First-principles data

B1 TlCl
functional: PET-OMat-S (machine-learned potential)
cell volume per atom: 34.7 Å³/atom
experimental value: TlCl (Pm-3m): volume = 29.68 Å³/atom (diffraction)

PtCu₂Al₃ (P4/mmm)
functional: OFR2
cell volume per atom: 13.4 Å³/atom

Pt₅S₈Se₂ (P3̄m1), +1% [11̄00] uniaxial strain
functional: rev-vdW-DF2
cell volume per atom: 18.6 Å³/atom

C₂H₄P₄ (Cc)
functional: r2SCAN+D3(BJ)-ATM
cell volume per atom: 16.7 Å³/atom

AlW₅ (C2/m)
functional: EAM (force field)
cell volume per atom: 16.2 Å³/atom

Pu₂Co (P6̄2m)
functional: CHGNet 0.3.0 (machine-learned potential)
cell volume per atom: 21.0 Å³/atom

Rb₂Pt₃S₄ (Fmmm), (001) in-plane biaxial strain of -2%
functional: DFT-PBEsol
cell volume per atom: 24.2 Å³/atom
experimental value: unstrained Rb2Pt3S4 (Fmmm): volume = 25.59 Å³/atom (diffraction)

TiPdGe (Pnma)
functional: MACE-MPA-0 (machine-learned potential)
cell volume per atom: 15.7 Å³/atom
experimental value: TiPdGe (P-62m): volume = 15.52 Å³/atom (293 K, diffraction)

AgF₂H (R3̄m), at 8 GPa
functional: PET-OMat-S (machine-learned potential)
cell volume per atom: 10.9 Å³/atom

Rb₄AuI₂Cl (Cmmm)
functional: DFT-PBEsol
cell volume per atom: 43.9 Å³/atom

Ag (Fm3̄m), (110) in-plane biaxial strain of +0.75%
functional: SevenNet-0 (machine-learned potential)
cell volume per atom: 18.2 Å³/atom
experimental value: unstrained Ag (Fm-3m): volume = 16.87 Å³/atom (diffraction)

MgPd4Au4 (I4/mmm)
functional: DFT-PBEsol
cell volume per atom: 15.7 Å³/atom

reidite (ZrSiO₄), at 4 GPa
functional: CHGNet 0.3.0 (machine-learned potential)
cell volume per atom: 10.0 Å³/atom
experimental value: ZrSiO4 (I41/a) at ambient pressure: volume = 9.81 Å³/atom (diffraction)

AuAg4CuSn4 (Pm), +1% biaxial strain in the (100) plane
functional: DFT-PBEsol
cell volume per atom: 20.8 Å³/atom

La₅YSe₄ (I4/m)
functional: PET-OMat-S (machine-learned potential)
cell volume per atom: 30.0 Å³/atom

BaSrHgGe (F4̄3m)
functional: DFT (r2SCAN)
cell volume per atom: 32.1 Å³/atom

CaMgRh₂Si₂ (P3̄m1)
functional: DFT-PBEsol
cell volume per atom: 17.2 Å³/atom

WNi₇ (P6̄m2), -3% [11̄00] uniaxial strain
functional: DFT-PBEsol
cell volume per atom: 10.8 Å³/atom

Mg₆SnAl (P4/mmm), (100) in-plane biaxial strain of +1.5%
functional: DFT-PBEsol
cell volume per atom: 21.7 Å³/atom

HfNiGa (P6̄2m), +2% [0001] uniaxial strain
functional: MACE-MPA-0 (machine-learned potential)
cell volume per atom: 15.5 Å³/atom

Pt5Sn2 (P4/mmm), +2% uniaxial strain along [110]
functional: SG4
cell volume per atom: 17.4 Å³/atom

Sr₃In₂O₅Te (P4/mmm)
functional: DFT (r2SCAN)
cell volume per atom: 18.2 Å³/atom

rock-salt ZnO, -1.5% [001] uniaxial strain
functional: hybrid DFT (HSE06)
cell volume per atom: 9.7 Å³/atom
experimental value: unstrained ZnO (P63mc): volume = 11.90 Å³/atom (293 K, diffraction)

KCu₂PO₄ (I4̄2m)
functional: DFT (r2SCAN)
cell volume per atom: 12.1 Å³/atom

Ta₂Ge (I4/mcm)
functional: hybrid DFT (HSE06)
cell volume per atom: 16.7 Å³/atom

antiperovskite Ba3SnO (Pm-3m), +3% biaxial strain in the (001) plane
functional: BLYP
cell volume per atom: 36.2 Å³/atom
experimental value: unstrained Ba3SnO (Pm-3m): volume = 32.34 Å³/atom (diffraction)

TiNb₃C₄ (Pmm2)
functional: PET-OMat-S (machine-learned potential)
cell volume per atom: 12.4 Å³/atom

post-perovskite Fe₂O₃ (Cmcm), (001) in-plane biaxial strain of -1.6%
functional: MACE-MPA-0 (machine-learned potential)
cell volume per atom: 10.0 Å³/atom
experimental value: unstrained Fe2O3 (R-3c): volume = 10.09 Å³/atom (diffraction)

Hf₂PtNi₃Al₂ (P3m1)
functional: DFT-PBEsol
cell volume per atom: 14.7 Å³/atom

Mg₄WTe₃O₁₆ (C2), (001) in-plane biaxial strain of -1%
functional: PET-OMAD-S+D3(BJ) (machine-learned potential)
cell volume per atom: 11.0 Å³/atom

Au₂CuPbTe₄ (I4̄2m)
functional: PET-MAD-S 1.6 (machine-learned potential)
cell volume per atom: 31.3 Å³/atom

Mg₃PtAu₂ (P4/mmm)
functional: PET-OMAD-S (machine-learned potential)
cell volume per atom: 16.6 Å³/atom